DFT results

barium calcium zirconium oxide BaCaZr<sub>2</sub>O<sub>6</sub> [No. 123], constrained to the BaSrZr<sub>2</sub>O<sub>6</sub> lattice; WC; theoretical electronic band gap: 3.2 eV
TlInS2 [I4/mcm], on the lattice of TlInSe2; SevenNet-l3i5 (machine-learned potential); frequency of the lowest Γ-point optical mode (negative values denote imaginary frequencies): -28.80 cm-1
AlIn4GaTe6, sheet; HSE06@PBE; theoretical electronic band gap: 2.0 eV
T′-Ni<sub>3</sub>La<sub>4</sub>O<sub>8</sub>, (100) biaxial strain, ε = +1%; PBE; cell length c: 26.59 angstrom; crystallographic density D<sub>x</sub>: 6.793 g/cc; ⟨d<sub>NN</sub>⟩: 2.160 angstrom; minimum first-shell distance around La: 2.369 angstrom; largest La–ligand distance in the first coordination shell: 2.666 angstrom; strain component in the direction normal to (100): -0.653 % [observed: unstrained Ni3La4O8 (I4/mmm): a = 3.971, c = 26.106 Å (diffraction)]